We ran HSE06@PBE on matlockite PbFCl and found that its computed smallest direct gap is 4.523 eV. Measurements on PbFCl (P4/nmm) find an optical gap of 4.59 eV (single crystal, transmission edge).

We ran HSE06 on rutile GeO₂ (started as rutile) and found that its computed smallest direct gap is 3.560 eV. In the lab, GeO2 (P42/mnm) shows a band gap of 4.68 eV (rutile, 10 K, optical absorption).

When MoSi2-type OsAl₂ (+1% biaxial strain in the (110) plane) is calculated with HSE06@PBE, the computed smallest direct gap is 1.990 eV.

We ran HSE06@PBE on rhombohedral TlBiS₂ [R3̄m] and found that its computed smallest direct gap is 0.604 eV. In the lab, it shows a band gap of 0.4 eV.

When tetragonal ordered Cd₀.₅Zn₀.₅O [P4̄m2] is calculated with HSE06, the computed smallest direct gap is 1.450 eV.

We ran r2SCAN on tetragonal GaBAs₂ [P4̄m2] (-1.2% biaxial strain in the (001) plane) and found that its computed smallest direct gap is 0.964 eV.

When sulvanite-type Cu₃NbTe₄ is calculated with HSE06, the computed smallest direct gap is 1.982 eV.

When rock-salt BaTe [Fm-3m] is calculated with GW (G0W0 from PBE), the computed smallest direct gap is 2.914 eV.